Within PBE, AlNb6Sb (Pm-3) ([111] axis strained uniaxially by +0.5%) is found to have an atomic volume of 18.1 Å^3/atom.
MgO3Zn2 (I-4m2) (ε_biax = +0.5% in the (100) plane) was studied in rigid-ion Morse (force field), where its atomic volume equals 11.9 Å^3/atom.
WRuO4 (Cmmm) (-0.75% biaxial strain in the (100) plane) was studied in PBEsol, where its atomic volume equals 10.6 Å^3/atom.
HfO4W (Cmmm) was studied in r2SCAN, where its atomic volume equals 11.9 Å^3/atom.
Ge2N2O (Cmc21) ([001] axis strained uniaxially by -1%) was studied in r2SCAN, where its atomic volume equals 13.7 Å^3/atom. Experimentally, unstrained Ge2N2O (Cmc21) has a volume of 13.68 Å³/atom (diffraction).
Within rev-vdW-DF2, W2MoReTe8 (Pm) is found to have an atomic volume of 26.8 Å^3/atom.
ordered In0.75Ga0.25Se0.75S0.25 (P3m1) was studied in MACE-MPA-0+D3(BJ) (machine-learned potential), where its atomic volume equals 28.2 Å^3/atom.
BC2V (P63mc) was studied in RPBE, where its atomic volume equals 9.2 Å^3/atom.
Within PET-OMat-S+D3(BJ) (machine-learned potential), AlAuSe2 (Pmn21) ([100] axis strained uniaxially by +1.2%) is found to have an atomic volume of 23.2 Å^3/atom.
AsCsMnO4 (Pnma) was studied in PBE+U, where its atomic volume equals 21.1 Å^3/atom.
AlC2SiTi4 (Pm) (at 15 GPa) was studied in SevenNet-0 (machine-learned potential), where its atomic volume equals 12.1 Å^3/atom.
Er2Mn2Ge3 (Cmcm) was studied in PBE, where its atomic volume equals 18.2 Å^3/atom.